First-principles data

r2SCAN run on Pt4NiCu4 (space group I4/mmm), (001) surface, 7.3 Å film finished: computed band gap = 0.0 eV
PBEsol run on Ti4MnIr, (110) film, about 8 Å thick, with Pt for the outermost Ir finished: computed band gap = 0.0 eV
r2SCAN run on Sb2OS2 (space group C2/m, monoclinic) finished: computed band gap = 1.5 eV
TASK run on PtNiGe2(010) (space group P21/m, monoclinic), 9.0 Å film finished: computed band gap = 0.0 eV
MN15 run on Cu2HgGeSe3Te (space group Amm2, orthorhombic) finished: computed band gap = 1.7 eV
PBEsol run on BaInAlTe4 (space group P4/nbm) finished: computed band gap = 0.8 eV
HSE06 run on Pd2Au8Al(100) (space group C2/m, monoclinic), 20.7 Å film finished: computed band gap = 0.0 eV
HSE06 run on GaB4As5(100) (space group Imm2, orthorhombic), 3.5 Å film finished: computed band gap = 2.1 eV
PBE0 run on Sc3Ag3Te4Se2 (space group C2/m) finished: computed band gap = 1.7 eV
LDA run on Au2AgSn4 (space group R-3m), (10-11) surface, 7.8 Å film finished: computed band gap = 0.0 eV
HSE06 run on Au3InSbBi (space group P21/m) finished: computed band gap = 0.0 eV
PBEsol run on MoIr8, (100) film, about 8 Å thick ({110} on the underlying cubic axes), with Co for the outermost Ir finished: computed band gap = 0.0 eV
HSE06 run on CaIrO3(0001) (space group R-3, rhombohedral), 19.4 Å film finished: computed band gap = 0.0 eV [measured: bulk CaIrO3 (post-perovskite, Cmcm): band gap = 0.34 eV (resistivity)]
HSE06 run on Ir2Ni(001) (space group Pnma, orthorhombic), 7.9 Å film finished: computed band gap = 0.0 eV
PBEsol run on Sc3Hf2NbN6(010) (space group C2/m, monoclinic), 14.1 Å film finished: computed band gap = 0.0 eV
HSE06 run on Y4IrAg3 (space group P4/mmm, tetragonal) finished: computed band gap = 0.0 eV